With rev-vdW-DF2, we obtain for ThRu2Ge2 [I4/mmm] a N(E) within ~0.2 eV of EF of 0.480 states/eV per atom.

With WC, we obtain for vanadium(II) oxide [R-3m, No. 166] a total magnetic moment per atom of 0.0 μB/atom.

Calculations on InScN2 [Pmmn, No. 59] with GGA-PBE yield a formation energy per atom of -0.8 eV atom⁻¹.

When BN (F-43m) is measured, the volume is 5.91 Å³/atom (diffraction). Calculations on w-BN [P63mc] with PBE+D4 yield a volume of 6 Å3/atom.

Calculations on InTe [Fm-3m] (-0.5% biaxial strain in the (001) plane) with GGA-PBE yield a lowest zone-centre optic mode frequency (negative when imaginary) of 70.73 cm^-1.

Calculations on an ultrathin sheet of MoWS2Te2 (under an in-plane biaxial strain of +1%) with DFT-LDA yield an ionisation energy of 5.4 eV.

With GGA-PBEsol, we obtain for In4GaP5 [Imm2] an a of 4.090 Å, a lattice parameter b of 20.48 Å, a cell parameter along the c axis of 5.789 Å, a calculated density of 4.683 g/cm3 and a nearest-neighbor distance averaged over all atoms of 2.469 Å.

With GGA-PBEsol, we obtain for Pb2SSe [R-3m, No. 166] a volume of 27 Å3/atom.